Computed values

Ru<sub>2</sub>VO<sub>5</sub> (space group P1)
functional: r2SCAN+U
maximum local moment m<sub>max</sub>: 1.39 Bohr magnetons
magnetisation μ<sub>0M</sub>: 0.00 T

Cr<sub>3</sub>BS<sub>6</sub> (space group R-3)
functional: r2SCAN+rVV10
maximum local moment m<sub>max</sub>: 2.62 Bohr magnetons
magnetisation μ<sub>0M</sub>: 0.00 T
lowest energy among non-FM spin configurations, referenced to FM: -34.6 meV per magnetic atom

La3Ag3Al2 (space group Pm)
functional: r2SCAN
remark: the magnetic order is undecided
maximum local moment m<sub>max</sub>: 0.15 Bohr magnetons
magnetisation μ<sub>0M</sub>: 0.02 T
absolute value of the spin polarization at E<sub>F</sub>: 6 %
lowest energy among non-FM spin configurations, referenced to FM: 0.0 meV per magnetic atom

MgNiFeSnSe<sub>4</sub> (space group Pm)
functional: r2SCAN+rVV10
maximum local moment m<sub>max</sub>: 3.16 Bohr magnetons
magnetisation μ<sub>0M</sub>: 0.00 T
absolute value of the spin polarization at E<sub>F</sub>: 0.00 %
lowest energy among non-FM spin configurations, referenced to FM: -203 meV per magnetic atom

MnCoNiAl (space group Pmmm)
functional: r2SCAN
maximum local moment m<sub>max</sub>: 3.38 Bohr magnetons
magnetisation μ<sub>0M</sub>: 1.23 T
absolute value of the spin polarization at E<sub>F</sub>: 63 %
lowest energy among non-FM spin configurations, referenced to FM: 78 meV per magnetic atom
observed: MnCoNiAl (alloy, Pm-3m): saturation moment per atom = 1.175 μB (5 K, magnetisation isotherm to 50 kOe)

Sr<sub>4</sub>CuO<sub>5</sub> (space group Immm)
functional: r2SCAN
maximum local moment m<sub>max</sub>: 0.47 Bohr magnetons
magnetisation μ<sub>0M</sub>: 0.00 T
lowest energy among non-FM spin configurations, referenced to FM: -82 meV per magnetic atom

NiFeHfO<sub>5</sub> (space group P2<sub>1</sub>/c)
functional: r2SCAN+U+rVV10
maximum local moment m<sub>max</sub>: 3.88 Bohr magnetons
magnetisation μ<sub>0M</sub>: 0.14 T
lowest energy among non-FM spin configurations, referenced to FM: -104 meV per magnetic atom

HfMo<sub>3</sub>O<sub>6</sub> (space group P2/m)
functional: r2SCAN
remark: the magnetic order is undecided
maximum local moment m<sub>max</sub>: 0.26 Bohr magnetons
magnetisation μ<sub>0M</sub>: 0.02 T
absolute value of the spin polarization at E<sub>F</sub>: 46 %
lowest energy among non-FM spin configurations, referenced to FM: -1 meV per magnetic atom

BaLa<sub>5</sub>Ir<sub>3</sub> (space group Pnma)
functional: r2SCAN
remark: the magnetic order is undecided
maximum local moment m<sub>max</sub>: 0.17 Bohr magnetons
magnetisation μ<sub>0M</sub>: 0.00 T
absolute value of the spin polarization at E<sub>F</sub>: 0.00 %
lowest energy among non-FM spin configurations, referenced to FM: -2 meV per magnetic atom

Au2UTe6 (space group I4/mmm)
functional: r2SCAN+rVV10
remark: the magnetic order is undecided
maximum local moment m<sub>max</sub>: 2.54 Bohr magnetons
magnetisation μ<sub>0M</sub>: 0.12 T
absolute value of the spin polarization at E<sub>F</sub>: 25 %

CrGe3 (space group Cmmm)
functional: r2SCAN
maximum local moment m<sub>max</sub>: 3.23 Bohr magnetons
magnetisation μ<sub>0M</sub>: 0.01 T
absolute value of the spin polarization at E<sub>F</sub>: 27 %

CaFe<sub>2</sub>(CO<sub>3</sub>)<sub>4</sub> (space group P-1)
functional: r2SCAN
maximum local moment m<sub>max</sub>: 3.94 Bohr magnetons
magnetisation μ<sub>0M</sub>: 0.00 T
lowest energy among non-FM spin configurations, referenced to FM: -22 meV per magnetic atom

La<sub>2</sub>V<sub>2</sub>Ge<sub>3</sub> (space group Cmmm)
functional: r2SCAN
maximum local moment m<sub>max</sub>: 0.51 Bohr magnetons
magnetisation μ<sub>0M</sub>: 0.00 T
absolute value of the spin polarization at E<sub>F</sub>: 0.00 %
lowest energy among non-FM spin configurations, referenced to FM: -18 meV per magnetic atom

Fe<sub>2</sub>CuGe (space group P4/mmm)
functional: r2SCAN
maximum local moment m<sub>max</sub>: 2.80 Bohr magnetons
magnetisation μ<sub>0M</sub>: 0.00 T
absolute value of the spin polarization at E<sub>F</sub>: 0.00 %
lowest energy among non-FM spin configurations, referenced to FM: -15 meV per magnetic atom

HoCoB5O10 (space group P21/c)
functional: r2SCAN+U
remark: 4f moments left out; the magnetic order is undecided
maximum local moment m<sub>max</sub>: 2.62 Bohr magnetons
magnetisation μ<sub>0M</sub>: 0.23 T
lowest energy among non-FM spin configurations, referenced to FM: 0.0 meV per magnetic atom

LuFe<sub>3</sub>CoB (space group P6/mmm)
functional: r2SCAN
maximum local moment m<sub>max</sub>: 2.46 Bohr magnetons
magnetisation μ<sub>0M</sub>: 0.00 T
absolute value of the spin polarization at E<sub>F</sub>: 0.00 %
lowest energy among non-FM spin configurations, referenced to FM: -5 meV per magnetic atom